Calculated properties

tetragonal TaNbCo$_4$Mo$_2$ in P$\bar{4}$m2, no. 115, under biaxial strain of +1% in the (001) plane
functional: r2SCAN
strain normal to the (001) plane: -1.391 %

CoCuBi3 in P63mc
functional: MACE-MPA-0 (machine-learned potential)
formation energy: 0.2 eV/atom

monoclinic Cs$_4$RhO$_4$ in C2/m, no. 12
functional: r2SCAN
density: 5.228 g/cm³
mean distance to the nearest neighbour: 2.386 Å
lattice constant a: 10.38 Å
lattice constant b: 6.734 Å
lattice constant c: 6.684 Å
β of the conventional cell: 108.3 °

CO$_2$ phase III, at 2 GPa
functional: r²SCAN+D3(BJ)
volume: 12 Å³/atom
measured: CO2 (Pa-3) at ambient pressure: volume = 14.82 Å³/atom (150 K, diffraction)

tetragonal TaNb$_6$ in I4/mmm, no. 139, under biaxial strain of +2.4% in the (001) plane
functional: HSE06
remark: doubtful: the k-mesh, or the interpolation on it, may be too coarse
density of states within about 0.2 eV of the Fermi level: 1.214 states/eV per atom

orthorhombic Cd$_4$AsSe$_2$I in Ama2, no. 40
functional: HSE06
density: 5.351 g/cm³
mean distance to the nearest neighbour: 2.652 Å
lattice constant a: 8.959 Å
lattice constant b: 8.922 Å
lattice constant c: 12.57 Å

Nb6Pd3Au in Amm2
functional: MS0
formation energy: -0.3 eV/atom

monoclinic TaMo$_2$S$_3$Se$_3$ in Cm, no. 8
functional: HSE06+D3(BJ)
formation energy: -1.0 eV/atom